DFT results

rock-salt CeS by MS2 → local spin moment on Ce 1.02 Bohr magnetons [expt.: ordered moment 0.57 μB (cubic, for Ce, 4.2 K)]
CeRu4Sb12 (Im-3, #204) by DFT-PBEsol → local spin moment on Ce 0.39 Bohr magnetons
CeB4 (P4/mbm, #127) by DFT-r2SCAN → local spin moment on Ce 0.22 Bohr magnetons
CeOs4P12 (Im-3) by LAK → local spin moment on Ce 0.74 Bohr magnetons
rock-salt CeN by vdW-DF2 → local spin moment on Ce 0.68 Bohr magnetons
CeB6 (Pm-3m, #221) by r²SCAN+rVV10 → local spin moment on Ce 0.93 Bohr magnetons [expt.: ordered moment 0.7 μB (CaB6 type, for Ce, 1.3 K)]
CeRu2Si2 (I4/mmm, #139) by B3LYP → local spin moment on Ce 0.99 Bohr magnetons
Tl2CeP2S7 (P21/c, #14) by optB88-vdW → local spin moment on Ce 0.96 Bohr magnetons
CeNiC2 (Amm2, #38) by DFT (LDA) → local spin moment on Ce 0.00 Bohr magnetons [expt.: ordered moment 0.25 μB (orthorhombic CeNiC2 type, for Ce, neutron diffraction)]
MgCu2-type CeAl2 by vdW-DF2 → local spin moment on Ce 0.93 Bohr magnetons [expt.: ordered moment 0.89 μB (for Ce, maximum value in modulated-moment structure)]
CeSi (Pnma, #62) by optB86b-vdW → local spin moment on Ce 0.65 Bohr magnetons
CeMoO4Cl (Pc) by r²SCAN+D4 → local spin moment on Ce 0.93 Bohr magnetons, local spin moment on Mo 0.01 Bohr magnetons
CeNi2Al3 (P6/mmm, #191) by vdW-DF2 → local spin moment on Ce 0.00 Bohr magnetons
Ce3Ga3Ge2O10S3 (P-62c, #190) by r²SCAN+D4 → local spin moment on Ce 0.94 Bohr magnetons
C15 Laves phase CeIr2 by vdW-DF-cx → local spin moment on Ce 0.00 Bohr magnetons
CeCu2Si2 (I4/mmm, #139) by BLYP → local spin moment on Ce 0.62 Bohr magnetons [expt.: ordered moment 0.1 μB (ThCr2Si2 type, for Ce, A-type, slight Si excess, spin-density wave, approximate)]